Computed values

| Crystal | Symmetry | System | Method | Calculated band gap [eV] | measured |
|---|---|---|---|---|---|
| In2Al3Sb5 | #160 | (11-20) surface plane, 9.0 Å film | HSE06+D3(BJ)-ATM | 1.35 | - |
| Y3BiO4Cl4 | - | two-dimensional (2D) nanosheet | HSE06@PBE | 4.92 | - |
| potassium bismuth disulfide | #166 | - | HSE06@PBE | 2.10 | optical gap 1.55 eV (at room temperature, by diffuse reflectance, on a powder) |
| CoNiCu | #44 | (100) surface plane, 3.7 Å film | DFT-PBEsol | 0.00 | - |
| antifluorite dilithium selenide | - | - | RPBE | 3.62 | - |
| chalcopyrite magnesium silicon arsenide | #122 | (110) surface plane, 4.2 Å film | HSEsol | 1.71 | bulk MgSiAs2 (I-42d): band gap 1.83 eV |
| ScInO3 | #161 | - | GW (G0W0@PBE) | 4.22 | - |
| InAl2N3 | #156 | - | PBE0@PBE | 2.86 | - |